Pt3Al (space group Pm-3m), -1.6% biaxial strain in the (110) plane by DFT (r2SCAN) (remark: without LO-TO splitting) → highest-frequency Γ mode without LO–TO splitting 232 1/cm
cubic GeC2N4 (space group No. 224) by hybrid DFT (HSE06) → calculated smallest direct gap 5.669 eV
tetragonal Li2HgBr4 (space group No. 111) by r2SCAN+D3(BJ)-ATM (remark: without LO-TO splitting) → highest-frequency Γ mode without LO–TO splitting 346 1/cm
B2 RuAl (space group Pm-3m), -3.6% uniaxial strain along [001], other dimensions held by DFT (PBEsol) → ρ(300 K) 5.9 uOhm cm [expt.: unstrained RuAl (Pm-3m): resistivity 14.3 μΩ cm (polycrystal, 300 K, van der Pauw)]
MoCu2 (space group Fd-3m) by DFT (LDA) → DOS within ~0.2 eV of E_F 0.800 states/eV per atom
cubic ZrRhBi (space group No. 216), biaxially strained by +2% in the (001) plane by PBEsol+DMFT → maximum dynamically screened moment of a d shell in the paramagnetic state 0.000 μB, largest instantaneous d-electron local moment 1.164 μB
tetragonal KBiF4 (space group No. 141) by DFT (r2SCAN) → m_e* 1.14 m_0
hexagonal ZnTe (space group No. 186) by DFT (PBEsol) (remark: without LO-TO splitting) → highest-frequency Γ mode without LO–TO splitting 201 1/cm [expt.: ZnTe (zinc blende, F-43m): highest zone-centre phonon 177 cm⁻¹ (single crystal, 300 K, off-resonance Raman)]
tetragonal NbRh2Cu (space group No. 123) by hybrid DFT (HSE06) (remark: without LO-TO splitting) → highest-frequency Γ mode without LO–TO splitting 235 1/cm
rhombohedral Ba2FeCd (space group No. 160) by hybrid DFT (HSE06) → net magnetic moment μ 0.00 Bohr magnetons per atom
hexagonal TiCoGe (space group No. 194), cell parameters taken from MnCoGe by DFT (r2SCAN) → minimum optical phonon frequency ω_min at the Γ point (imaginary modes negative) 64.65 1/cm
monoclinic GaAl3N2P2 (space group No. 6) by MACE-MPA-0 (machine-learned potential) → Hill-averaged shear modulus G_H 50.94 GPa, polycrystalline Young's modulus (Hill) 132.7 GPa, VRH Poisson's ratio 0.302, Vickers hardness (empirical model) 7.693 GPa, isotropic aggregate V_P 7.368 km s⁻¹, S-wave velocity of the polycrystalline material 3.921 km s⁻¹
rhombohedral Ga3Al2P4Bi (space group No. 160) by SOGGA → enthalpy of formation -0.25 eV/atom
BaPtBiO6 (space group P312), +1% uniaxial strain along [11-20] by DFT (PBEsol) (remark: without LO-TO splitting) → highest-frequency Γ mode without LO–TO splitting 629 1/cm
tetragonal BeCN2 (space group No. 122) by DFT (r2SCAN) → calculated E_g 4.89 eV
rhombohedral ZrSi5C6 (space group No. 146) by GFN1-xTB (tight binding) → m_e* 4.02 m_0
trigonal TaWMo2S8 (space group No. 156), +1.5% equibiaxial strain in (0001), other strain components zero by rVV10 → calculated E_g 0.00 eV
tetragonal CoCu5 (space group No. 123) by PBEsol+SOC → DOS within ~0.2 eV of E_F 0.613 states/eV per atom, maximum local spin moment 1.637 μB, magnitude of the largest atomic orbital magnetic moment 0.098 μB
monoclinic Rh10SnPb (space group No. 12) by DFT (PBEsol) (remark: doubtful: it relaxed to a cell whose proportions differ from the given one's by over 8%) → calculated E_g 0.00 eV
monoclinic Sr2PdIn3 (space group No. 8) by HISS → V/N 27.8 Å^3/atom
hexagonal TiN (space group No. 194) by HSE12 → V/N 9.6 Å^3/atom [expt.: TiN (Fm-3m): volume 9.51 Å³/atom (diffraction)]
ZrCl4 (space group I-42m), at 8 GPa by HSE06+D3 → calculated E_g 4.98 eV
cubic Ta3Ru (space group No. 223) by DFT (PBEsol) (remark: without LO-TO splitting) → highest-frequency Γ mode without LO–TO splitting 267 1/cm
triclinic AlIn3N2PAs (space group No. 1), uniaxial strain ε = -1% along [001] by PET-MAD-S 1.6 (machine-learned potential) (remark: without LO-TO splitting) → highest-frequency Γ mode without LO–TO splitting 641 1/cm